Calculated properties

| Formula | Symmetry | experiment | Method | Result |
|---|---|---|---|---|
| tetragonal YGeTe | P4/nmm | - | r2SCAN meta-GGA | ρ 6.27 g/cm³; energy relative to competing phases 163 meV/atom; cohesive energy per atom 4.44 eV per atom; density of states at the Fermi energy 0.48 per eV per atom |
| Y15Ge32 | P321 | - | r2SCAN meta-GGA | average surface energy γ_avg of the Wulff particle 0.59 J/m2; Wulff area fraction of the main facet family 56 %; equilibrium crystal shape (ECS) flatness 2.35; particle elongation (Gibbs–Wulff construction) 1; Wulff shape sphericity Ψ 0.79; nanoparticle formation energy (size 5 nm) -0.489 eV per atom |
| rhombohedral Ba8La6H32Se | R-3 | - | HSE06 hybrid DFT | calculated bandgap 3.4 eV |
| monoclinic As2Te3 | P21/c | - | r²SCAN+rVV10 | energy barrier for interlayer sliding 4.97 meV/Å² |
| Li2BiSbSe4 | R-3m | - | r²SCAN+rVV10 | calculated bandgap 1.0 eV |
| monoclinic Sr4WO7 | P21 | - | HSE06 hybrid DFT | atomic volume 16 Å3/atom |
| monoclinic Pb8Ti15TcO39N | Cm | - | r²SCANh | formation energy -2.7 eV per atom |
| tetragonal BaHfN2 | P4/nmm | smallest direct gap = 2.18 eV (298 K, diffuse reflectance), band gap = 2.17 eV (polycrystal, optical absorption edge) | HSE06 hybrid DFT | calculated smallest valence-to-conduction band separation at the same k-point 2.27 eV; calculated energy gap including spin-orbit interaction 2.16 eV |